* ordered SnTe₀.₆₂₅S₀.₃₇₅ [Cm]: LDA (remark: doubtful: it includes the strain energy of another functional's geometry) SnS–SnTe mixing energy (Pnma endmembers as reference) 32.30 meV per atom
* LiNbO2 [R3m]: MACE-MPA-0 (machine-learned potential) E_f -2.37 eV/atom
* Ni₂SiO₄ [Fd-3m]: BEEF-vdW maximum spin magnetic moment on a single atom 1.578 μ_B [observed: Ni2SiO4 (Pnma): ordered moment = 2.08 μB (for Ni, the larger of two sites' moments, at 2 K, by neutron diffraction, on a powder)]
* Bi₂AgS₃F(010) slab [P2₁/m], 5.9 Å film: r²SCAN electron affinity χ 4.14 eV
* Ga₂Pd₂YBa(11-20) slab [P-3m1], 4.5 Å film: r2SCAN+SOC calculated band gap 0.00 eV
* PbNa₂K₂O₄ [C2/m]: vdW-DF-cx (remark: doubtful: it includes the strain energy of another functional's geometry) E_f -1.46 eV/atom
* NiPt₃Co₂(0001) slab [P-3m1], 19.3 Å film: r²SCAN net spin moment 0.96 Bohr magnetons per atom
* In₄N₂PAs [Cm]: HSE06 average DOS within approximately ±0.4 eV of the Fermi level 0.075 states/eV per atom
* Al₂NiPtTi₂(11-20) slab [P-6m2], 4.3 Å film: HISS average DOS within approximately ±0.2 eV of the Fermi level 0.709 states/eV per atom
* GaFe₆Ge [P-6m2]: r²SCAN average DOS within approximately ±0.4 eV of the Fermi level 0.584 states/eV per atom, DOS spin polarization near E_F -36.01 %, maximum spin magnetic moment on a single atom 2.664 μ_B
* CoCrTi₂(110) slab [Fm-3m], 4.2 Å film: r²SCAN (remark: doubtful) calculated band gap 0.00 eV
* AuAgK₄Br₁₀ [P4mm]: LAK (remark: doubtful) electron effective mass m* 0.24 m₀
* ordered ZnS₀.₅Se₀.₅ [I-42d]: PBEsol D_calc 4.836 g/cm^3, ⟨d_NN⟩ 2.354 Å, unit cell dimension a 5.498 Å, unit cell dimension c 10.99 Å, average distance from Zn to its 4 nearest neighbors 2.381 Å
* Hg5O4Br2 [Ibam], In substituting for Hg (site 1 of 3), 1 in 20: SevenNet-l3i5 (machine-learned potential) substitutional energy -2.54 eV
* ZrNb3C3 [R3m], (11-20) surface, 7.9 Å film: PBEsol work function 3.49 eV
* Mn3WO6 [R-3]: r²SCAN (remark: not the ground state) unit cell dimension a 8.850 Å, unit cell dimension c 10.42 Å [observed: a = 8.893, c = 10.478 Å (diffraction)]
* AlGa₃In₃As₇ [P1], neutral antisite arsenic on the gallium sublattice (site 2 of 3), 28-atom cell: r²SCAN mean outward NN displacement Δr around the defect 0.127 Å, maximum change in position of a host atom 0.176 Å
* AlPd₈, (001)-oriented slab, about 8 Å thick, with Ga for the outermost Al: PBEsol ⟨d_NN⟩ 2.655 Å, thickness between the outermost atoms 5.728 Å, minimum distance d_min from a substitution site to any atom in the rest of the slab 2.631 Å
* Al₃CoLa₃Si₂(10-10) slab [P-62m], 12.2 Å film: PBEsol average DOS within approximately ±0.2 eV of the Fermi level 0.601 states/eV per atom
* Ge2SnF8, sheet: HSE06 VBM depth below vacuum 7.98 eV
* SnGe₄S₄Te(11-20) slab [R3m], 3.9 Å film: PBEsol ⟨d_NN⟩ 2.488 Å, film thickness t from the outermost nuclear positions 2.219 Å, minimum interatomic distance 2.431 Å
* Ir₃Ru [P6₃/mmc], cobalt substituting for ruthenium, 1 in 6: AM05 average DOS within approximately ±0.4 eV of the Fermi level 1.125 states/eV per atom, DOS spin polarization near E_F -1.82 %, total magnetic moment per cell 2.182 μ_B, maximum spin magnetic moment on a single atom 1.598 μ_B
* Y3Zn2Al3 [Cmcm], (110) surface, 8.1 Å film: r²SCAN calculated band gap 0.00 eV
* TiCrAgS₄ [I2₁2₁2₁], antimony substituting for titanium, 1 in 4: mBEEF maximum spin magnetic moment on a single atom 3.020 μ_B